{"formula": "FeCoSeTe", "sg": "Pmm2", "xc": "rev-vdW-DF2", "volume [Å³ per atom]": 19.6}
{"formula": "AlBN2", "sg": "P-4m2", "xc": "PET-OMAD-S (machine-learned potential)", "volume [Å³ per atom]": 8.1}
{"formula": "Mn2PAs", "sg": "Pmc21", "xc": "DFT-PBEsol", "volume [Å³ per atom]": 12.6}
{"formula": "BaMg2Pb2", "sg": "P4/nmm", "measured": "volume = 30.27 Å³/atom (diffraction)", "xc": "PET-OMat-S (machine-learned potential)", "volume [Å³ per atom]": 31.4}
{"formula": "W2CoB2", "sg": "Immm", "measured": "volume = 10.26 Å³/atom (diffraction)", "xc": "DFT-PBEsol", "volume [Å³ per atom]": 10.1}
{"formula": "GaBN2", "sg": "P3m1", "xc": "DFT-PBEsol", "volume [Å³ per atom]": 8.6}
{"formula": "Hf4C3N", "sg": "Pm-3m", "xc": "DFT-PBE", "volume [Å³ per atom]": 12.4}
{"formula": "PbFCl-type BaFCl", "measured": "volume = 23.25 Å³/atom (diffraction)", "xc": "DFT-PBE", "volume [Å³ per atom]": 23.9}
{"formula": "cubic barium tin oxide", "sg": "Pm-3m", "measured": "volume = 13.87 Å³/atom (diffraction)", "xc": "SevenNet-l3i5 (machine-learned potential)", "volume [Å³ per atom]": 14.7}
{"formula": "LiIn2Ag", "sg": "P4/mmm", "xc": "PET-OMat-S (machine-learned potential)", "volume [Å³ per atom]": 20.4}
{"formula": "Pb2SeSO6", "sg": "Pm", "xc": "DFT-PBEsol", "volume [Å³ per atom]": 15.0}
{"formula": "VSiC2", "sg": "P3m1", "xc": "DFT-PBEsol", "volume [Å³ per atom]": 10.8}
{"formula": "wurtzite GaP", "sg": "P63mc", "measured": "GaP (F-43m): volume = 20.24 Å³/atom (diffraction)", "xc": "DFT-PBEsol", "volume [Å³ per atom]": 20.6}
{"formula": "BiSbSn2O7", "sg": "Imma", "xc": "SevenNet-0 (machine-learned potential)", "volume [Å³ per atom]": 13.8}
{"formula": "NaAg2Cu3Cl6", "sg": "P31m", "xc": "PET-OMat-S (machine-learned potential)", "volume [Å³ per atom]": 23.3}
{"formula": "manganese metal", "sg": "Fm-3m", "measured": "Mn (I-43m): volume = 12.21 Å³/atom (298 K, diffraction)", "xc": "PET-OMat-S (machine-learned potential)", "volume [Å³ per atom]": 11.2}
{"formula": "LaCuSbO", "sg": "P4/nmm", "xc": "revPBE", "volume [Å³ per atom]": 21.5}
{"formula": "HfWO5", "sg": "Pm", "xc": "DFT (LDA)", "volume [Å³ per atom]": 13.1}
{"formula": "NbSnSe3S", "sg": "Pm", "xc": "PBE+D3(BJ)", "volume [Å³ per atom]": 23.5}
{"formula": "PbCaZr2O6", "sg": "I-42m", "xc": "DFT-PBE", "volume [Å³ per atom]": 13.8}
{"formula": "InAlGaAs3", "sg": "C2221", "xc": "DFT-r2SCAN", "volume [Å³ per atom]": 24.6}
{"formula": "Ni3GeSi2", "sg": "Pmmn", "xc": "DFT-PBE", "volume [Å³ per atom]": 12.3}
{"formula": "ThWB4", "sg": "Cmmm", "xc": "DFT-r2SCAN", "volume [Å³ per atom]": 11.4}
{"formula": "wurtzite zinc(II) selenide", "measured": "volume = 22.39 Å³/atom (diffraction)", "xc": "DFT-r2SCAN", "volume [Å³ per atom]": 22.8}
{"formula": "hcp Pd", "sg": "P63/mmc", "measured": "Pd (Fm-3m): volume = 14.71 Å³/atom (diffraction)", "xc": "DFT-PBE", "volume [Å³ per atom]": 15.4}
{"formula": "monoclinic GaAlO3", "sg": "C2/m", "xc": "SevenNet-0 (machine-learned potential)", "volume [Å³ per atom]": 10.2}
{"formula": "lead metastannate", "sg": "R3c", "measured": "PbSnO3 (Fd-3m): volume = 15.39 Å³/atom (diffraction)", "xc": "DFT-PBEsol", "volume [Å³ per atom]": 13.6}
{"formula": "Mg3Lu", "sg": "Pm-3m", "xc": "DFT (LDA)", "volume [Å³ per atom]": 23.0}
{"formula": "MgZnO2", "sg": "Cm", "xc": "DFT-PBE", "volume [Å³ per atom]": 12.3}
{"formula": "Zr2Ti2VN5", "sg": "Immm", "xc": "PET-OMat-S (machine-learned potential)", "remark": "not the ground state", "volume [Å³ per atom]": 10.6}
{"formula": "In2AlAs3", "sg": "Pm", "xc": "DFT-r2SCAN", "volume [Å³ per atom]": 26.4}
{"formula": "diamond-cubic germanium", "measured": "volume = 22.63 Å³/atom (diffraction)", "xc": "DFT-r2SCAN", "volume [Å³ per atom]": 22.9}